{"formula": "Zr2TiN3 (zirconium titanium nitride)", "sg": "P2/m, No. 10", "xc": "LDA", "remark": "doubtful: it includes the strain energy of another functional's geometry", "formation energy from the elements [eV per atom]": -2.10}
{"formula": "Cd3BeS3Se", "sg": "R3m, No. 160", "xc": "r2SCAN", "formation energy from the elements [eV per atom]": -0.83}
{"formula": "CoPt3Si4 (cobalt platinum silicide)", "sg": "Pm, No. 6", "case": "ε_biax = +1.5% in the (001) plane", "xc": "PBEsol", "volume [A^3/atom]": 14.2}
{"formula": "cubic perovskite LaAlO3", "case": "+2.25% shear deformation between [110] and [001]", "lab value": "unstrained LaAlO3 (amorphous): band gap = 5.6 eV", "xc": "GW (G0W0 from PBE)", "computed bandgap energy [eV]": 4.53}
{"formula": "ordered W0.5Mo0.5Co3", "sg": "P-6m2, No. 187", "case": "-2% uniaxial deformation along [11-20]", "xc": "MACE-MPA-0 (machine-learned potential)", "volume [A^3/atom]": 11.5}
{"formula": "matlockite-type BaFCl", "lab value": "bulk modulus = 45 GPa (powder, high-pressure X-ray diffraction)", "xc": "SevenNet-l3i5 (machine-learned potential)", "bulk modulus B_0 [GPa]": 38}
{"formula": "Au4PbSiP4", "sg": "Amm2, No. 38", "xc": "r2SCAN+SOC", "remark": "doubtful: it includes the strain energy of another functional's geometry", "formation energy from the elements [eV per atom]": -0.03}
{"formula": "InGaAlAs3 (indium gallium aluminum arsenide)", "sg": "Pmm2, No. 25", "xc": "PBEsol", "maximum distance from As to its first-shell neighbors [Å]": 2.613}
{"formula": "MgSnO2 (magnesium tin oxide)", "sg": "P4mm, No. 99", "xc": "PBE+D3(BJ)", "volume [A^3/atom]": 17.1}
{"formula": "Cs2RbVO3", "sg": "P21/c", "xc": "PBE+U", "volume [A^3/atom]": 24.1}
{"formula": "HfTaSi4 (hafnium tantalum silicide)", "sg": "Pmma, No. 51", "xc": "LDA", "formation energy from the elements [eV per atom]": -0.50}
{"formula": "Cr2VAs2I2", "sg": "C2/m, No. 12", "case": "+2.4% axial strain along [001] at fixed cross-section", "xc": "PBEsol", "maximum local spin moment [μB]": 2.961, "strain-induced change in total energy [meV/atom]": 1.788, "uniaxial stress (tension positive) [GPa]": 1.140}
{"formula": "Y2Bi2Se3Te3", "sg": "Cm, No. 8", "xc": "PBE0@PBE", "computed bandgap energy [eV]": 2.05}
{"formula": "NbSnS4 (niobium tin sulfide)", "case": "freestanding sheet", "xc": "PW91+SOC", "N(E) within ~0.2 eV of E_F [states/eV per atom]": 0.458}
{"formula": "AsCl3", "sg": "R-3, No. 148", "case": "pressure: 1 GPa", "xc": "HSE06@PBE", "computed direct gap E_g,dir [eV]": 4.619}
{"formula": "ordered Ta0.25Nb0.75S2", "sg": "P2/m, No. 10", "xc": "GFN1-xTB (tight binding)", "remark": "doubtful: this method may have relaxed the cell to another structure than the given one", "N(E) within ~0.4 eV of E_F [states/eV per atom]": 1.145}
{"formula": "Mn3O4 (manganese oxide)", "sg": "Fd-3m, No. 227", "case": "pressure: 8 GPa", "lab value": "Mn3O4 (hausmannite, I41/amd) at ambient pressure: ordered moment = 3.64 μB (for Mn, 4.7 K, octahedral B site)", "xc": "PBEsol", "maximum local spin moment [μB]": 3.445}
{"formula": "Ti9Nb intermetallic", "sg": "P-6m2, No. 187", "case": "pressure: 20 GPa", "xc": "r2SCAN", "N(E) within ~0.2 eV of E_F [states/eV per atom]": 0.962}
{"formula": "MoSeTe", "sg": "P-3m1, No. 164", "case": "ε_biax = +1.2% in the (0001) plane", "xc": "PBE0@PBE", "computed bandgap energy [eV]": 1.50}
{"formula": "MoN", "sg": "P63/mmc", "case": "+0.8% biaxial strain in the (0001) plane", "xc": "r2SCAN", "N(E) within ~0.2 eV of E_F [states/eV per atom]": 0.369, "strain-induced change in total energy [meV/atom]": 2.784, "mean in-plane stress (negative in compression) [GPa]": 5.632}
{"formula": "AgTaO3 (silver tantalum oxide)", "sg": "Pm-3m, No. 221", "case": "ε_biax = -3% in the (001) plane", "xc": "GW (G0W0 from PBE)", "computed bandgap energy [eV]": 2.79}
{"formula": "LaYTa2O8", "sg": "P2", "xc": "HSE06@PBE", "computed bandgap energy [eV]": 5.86}
{"formula": "ordered InSe0.25S0.75", "sg": "P-3m1, No. 164", "case": "ε_biax = -1% in the (0001) plane", "xc": "PET-OMAD-S+D3(BJ) (machine-learned potential)", "volume [A^3/atom]": 25.0}
{"formula": "ordered Ta1.5Nb0.5O5", "sg": "Pm, No. 6", "case": "pressure: 20 GPa", "xc": "PBEsol", "lattice parameter along the a axis [Å]": 3.794, "b-axis lattice constant [Å]": 3.732, "c-axis length [Å]": 12.59, "crystal density [g/cm3]": 7.410, "avg. NN distance r_NN [Å]": 1.859, "smallest first-neighbour distance of oxygen [Å]": 1.787}